DFT results

At the DFT (PBEsol) level, wurtzite AlAs (remark: without LO-TO splitting) shows an ω_max(Γ) of 357 cm^-1. As measured, AlAs (zinc blende, F-43m) has a highest zone-centre phonon of 363 cm⁻¹ (Raman).

According to PET-MAD-S 1.6 (machine-learned potential), TiMoC in I4̄m2, #119 (remark: without LO-TO splitting) has an ω_max(Γ) of 731 cm^-1.

At the DFT (PBEsol) level, SrSn₂Si₂ in P3̄m1, #164 (remark: without LO-TO splitting) shows an ω_max(Γ) of 271 cm^-1.

According to DFT (PBE), L12 Ni₃Ge in Pm3̄m, #221 (external pressure of 8 GPa) (remark: without LO-TO splitting) has an ω_max(Γ) of 311 cm^-1.

According to DFT (PBEsol), half-Heusler YNiSb (external pressure of 4.5 GPa) (remark: without LO-TO splitting) has an ω_max(Γ) of 218 cm^-1.

At the MACE-MPA-0 (machine-learned potential) level, TiNbC in R3m, #160 (remark: without LO-TO splitting) shows an ω_max(Γ) of 564 cm^-1.

At the PET-MAD-S 1.6 (machine-learned potential) level, BAl₂P₂As in P3m1, #156 (remark: without LO-TO splitting) shows an ω_max(Γ) of 690 cm^-1.

At the PET-OMat-S (machine-learned potential) level, HfTi₃Al₂C₂ in P3m1, #156 (remark: without LO-TO splitting) shows an ω_max(Γ) of 632 cm^-1.

At the DFT (PBEsol) level, TiHfCN in P4/mmm, #123 (remark: without LO-TO splitting) shows an ω_max(Γ) of 650 cm^-1.

According to PET-OMAD-S (machine-learned potential), WC-type ZrS (remark: without LO-TO splitting) has an ω_max(Γ) of 330 cm^-1.

At the DFT (PBEsol) level, cubic Na₂S (remark: without LO-TO splitting) shows an ω_max(Γ) of 207 cm^-1.

At the DFT (PBE) level, CaPb3 in Pm-3m (remark: without LO-TO splitting) shows an ω_max(Γ) of 143 cm^-1.

At the r2SCAN meta-GGA level, Ti₂NbCN₂ in I4/mmm, #139 (remark: without LO-TO splitting) shows an ω_max(Γ) of 638 cm^-1.

At the DFT (PBEsol) level, NaCl-type KI (remark: without LO-TO splitting) shows an ω_max(Γ) of 99 cm^-1. In experiments on KI (Fm-3m), the highest zone-centre phonon is 101 cm⁻¹ (film, far-infrared transmission).

At the DFT (PBEsol) level, TiRuAgAl in I4̄m2, #119 (remark: without LO-TO splitting) shows an ω_max(Γ) of 323 cm^-1.

According to DFT (PBEsol), rhombohedral GeTe ((0001)-plane biaxial strain: -3%, cell clamped out of plane) (remark: without LO-TO splitting) has an ω_max(Γ) of 118 cm^-1. Measurements on unstrained GeTe (rhombohedral, R3m) find a highest zone-centre phonon of 122 cm⁻¹ (A1 mode, Raman).

At the DFT (PBEsol) level, omega-Ti (external pressure of 4 GPa) (remark: without LO-TO splitting) shows an ω_max(Γ) of 231 cm^-1.

According to DFT (PBEsol), MoPt2-type VPt₂ in Immm, #71 (remark: without LO-TO splitting) has an ω_max(Γ) of 234 cm^-1.

According to DFT (PBE), W₂Mo in I4/mmm, #139 (remark: without LO-TO splitting) has an ω_max(Γ) of 243 cm^-1.

According to DFT (PBEsol), KNa₂CuO₂ in I4mm, #107 (external pressure of 8 GPa) (remark: without LO-TO splitting) has an ω_max(Γ) of 686 cm^-1.

At the PET-MAD-S 1.6 (machine-learned potential) level, Ti2HfC3 in I4/mmm (remark: without LO-TO splitting) shows an ω_max(Γ) of 661 cm^-1.

At the DFT (PBEsol) level, LiIS3 in P63 (remark: without LO-TO splitting) shows an ω_max(Γ) of 513 cm^-1.

According to DFT (PBEsol), ZrSiS in P4/nmm, #129 (remark: without LO-TO splitting) has an ω_max(Γ) of 363 cm^-1. Measurements on ZrSiS (P4/nmm) find a highest zone-centre phonon of 347 cm⁻¹ (tetragonal PbFCl-type, single crystal, 300 K, Raman spectroscopy).

At the DFT (PBEsol) level, ZnGeN₂ in R3m, #160 (remark: without LO-TO splitting) shows an ω_max(Γ) of 769 cm^-1. Experimentally, ZnGeN2 (Pna21) has a highest zone-centre phonon of 785.9 cm⁻¹ (single crystal, polarized micro-Raman).